DFT results

Calculations on Zn6InO8 in Fm-3m with MACE-MPA-0 (machine-learned potential) yield a VRH shear modulus G of 22.00 GPa, a Young's modulus E in the Hill approximation of 61.52 GPa, a C11 of 136.1 GPa, a C12 of 83.06 GPa, a C44 of 19.42 GPa and a ν (Hill average) of 0.398. Calculations on LuNi2TaO6 in R3 with CHGNet 0.3.0 (machine-learned potential) yield a VRH shear modulus G of 49.94 GPa, a Young's modulus E in the Hill approximation of 133.5 GPa, a C11 of 211.1 GPa, a C12 of 114.7 GPa, a C13 of 100.8 GPa and a C33 of 180.6 GPa. Calculations on Pb2SiGe2 in R3m with PET-OMat-S (machine-learned potential) yield a VRH shear modulus G of 5.72 GPa, a Young's modulus E in the Hill approximation of 16.36 GPa, a C11 of 52.78 GPa, a C12 of 25.90 GPa, a C13 of 34.39 GPa and a C33 of 68.58 GPa. Calculations on CsHgAlCl6 in P312 with PET-OMat-S (machine-learned potential) yield a VRH shear modulus G of 4.88 GPa, a Young's modulus E in the Hill approximation of 13.25 GPa, a C11 of 29.61 GPa, a C12 of 19.28 GPa, a C13 of 9.07 GPa and a C33 of 16.92 GPa. Calculations on Sr2V2O7 in C2/m with PET-OMat-S (machine-learned potential) yield a VRH shear modulus G of 24.64 GPa, a Young's modulus E in the Hill approximation of 65.13 GPa, a ν (Hill average) of 0.322, a longitudinal sound speed in the polycrystalline material of 5.241 km/s, a transverse wave speed cT in a polycrystalline solid of 2.688 km/s and an elastic Debye temperature θD of 347.1 K. Calculations on PdTeSe in Pmn21 with PET-OMat-S (machine-learned potential) yield a VRH shear modulus G of 17.25 GPa, a Young's modulus E in the Hill approximation of 48.11 GPa, a ν (Hill average) of 0.394, a longitudinal sound speed in the polycrystalline material of 3.671 km/s, a transverse wave speed cT in a polycrystalline solid of 1.534 km/s and an elastic Debye temperature θD of 180.0 K. As measured, PdTeSe (alloy, CdI2-type 1T, Se/Te disordered, P-3m1) has a Debye temperature of 213 K (calorimetric, specific heat). Calculations on Ir7Pd2 in P-62m with PET-OMat-S (machine-learned potential) yield a VRH shear modulus G of 64.46 GPa, a Young's modulus E in the Hill approximation of 179.9 GPa, a C11 of 377.4 GPa, a C12 of 302.8 GPa, a C13 of 171.7 GPa and a C33 of 526.4 GPa. Calculations on ZrAu7 in Fm-3m with PET-OMat-S (machine-learned potential) yield a VRH shear modulus G of 22.72 GPa, a Young's modulus E in the Hill approximation of 64.85 GPa, a C11 of 178.8 GPa, a C12 of 133.7 GPa, a C44 of 22.82 GPa and a ν (Hill average) of 0.427. With SevenNet-l3i5+D3(BJ) (machine-learned potential), we obtain for C10H8N2O2Se in P-1 a VRH shear modulus G of 5.06 GPa, a Young's modulus E in the Hill approximation of 13.48 GPa and a ν (Hill average) of 0.332. With MACE-MPA-0 (machine-learned potential), we obtain for Zr2SnB in R-3m a VRH shear modulus G of 28.39 GPa, a Young's modulus E in the Hill approximation of 75.06 GPa, a C11 of 135.0 GPa, a C12 of 59.43 GPa, a C13 of 35.07 GPa and a C33 of 111.8 GPa. With MACE-MPA-0 (machine-learned potential), we obtain for Co3Ir4 in I4/mmm a VRH shear modulus G of 162.5 GPa, a Young's modulus E in the Hill approximation of 411.9 GPa, a C11 of 557.6 GPa, a C12 of 125.0 GPa, a C13 of 220.2 GPa and a C33 of 417.1 GPa. Calculations on LuI3O9 in P21/c with r²SCAN yield a VRH shear modulus G of 25.55 GPa, a Young's modulus E in the Hill approximation of 58.37 GPa, a ν (Hill average) of 0.142, a longitudinal sound speed in the polycrystalline material of 3.229 km/s and a transverse wave speed cT in a polycrystalline solid of 2.085 km/s. With PET-OMat-S (machine-learned potential), we obtain for Mn4CuAgGa2 in Pm a VRH shear modulus G of 61.14 GPa, a Young's modulus E in the Hill approximation of 160.0 GPa, a ν (Hill average) of 0.308, a longitudinal sound speed in the polycrystalline material of 5.102 km/s, a transverse wave speed cT in a polycrystalline solid of 2.686 km/s and an elastic Debye temperature θD of 380.3 K. With PET-OMAD-S (machine-learned potential), we obtain for NbWGe2Si2 in C2/m a VRH shear modulus G of 129.7 GPa, a Young's modulus E in the Hill approximation of 311.6 GPa, a ν (Hill average) of 0.201, a longitudinal sound speed in the polycrystalline material of 6.190 km/s, a transverse wave speed cT in a polycrystalline solid of 3.786 km/s and an elastic Debye temperature θD of 508.9 K. With rigid-ion Morse (force field), we obtain for TiSiO4 in Cmmm a VRH shear modulus G of 128.7 GPa, a Young's modulus E in the Hill approximation of 332.8 GPa, a ν (Hill average) of 0.293, a longitudinal sound speed in the polycrystalline material of 10.31 km/s, a transverse wave speed cT in a polycrystalline solid of 5.580 km/s and an elastic Debye temperature θD of 879.4 K. Calculations on Cd3WN4 in I-42m with GGA-PBEsol yield a VRH shear modulus G of 39.05 GPa, a Young's modulus E in the Hill approximation of 106.5 GPa, a C11 of 170.1 GPa, a C12 of 110.1 GPa and a C13 of 111.3 GPa.